First-principles data

formula & symmetry & system & functional & remark & result & expt. \\
\hline
Ta$_2$Co$_2$GeSi(001) slab & P2$_1$/m & spin-paired calculation & r²SCAN & - & specific surface energy 2.47 J/m² & - \\
Zn$_{16}$PdHf$_{15}$O$_{48}$(10-11) slab & R3 & - & r²SCAN & may be polar & specific surface energy 1.76 J/m² & - \\
KCoO$_2$ & P4/nmm & ion: O, by: vacancy, charge: -2, directions: 1 & r²SCAN+U (on a learned potential's structures, which DFT didn't relax again where its forces were small, with any size correction from that potential's own relaxations) & here with no correction for the supercell's size & migration barrier for O²⁻ by vacancies along the easiest path 1.47 eV & - \\
Sc$_8$Zr$_4$Co$_2$RuSnSi$_2$ & Immm & - & r²SCAN & - & formation energy from the elements -0.48 eV/atom & - \\
Ca$_3$Mn$_2$Si$_3$O$_{12}$ & C2/c & - & HSE06 & - & average volume per atom 11.0 Å^3/atom & Ca3Mn2Si3O12 (Ia-3d): volume = 10.99 Å³/atom (diffraction) \\
MgAl2SiP4 & Pmn21 & - & HSE06 & - & calculated bandgap 2.43 eV & - \\
Ba3Sr9Bi4Br12 & C2 & - & HSE06 & - & calculated electronic band gap E$_g$ with SOC included 1.69 eV; energy relative to competing phases 39 meV per atom & - \\
TlV$_4$S$_8$ & R3m & - & r²SCAN & - & volumetric mass density 3.64 g/cc; energy relative to competing phases 18 meV per atom; crystal binding energy relative to isolated atoms 4.43 eV/atom & - \\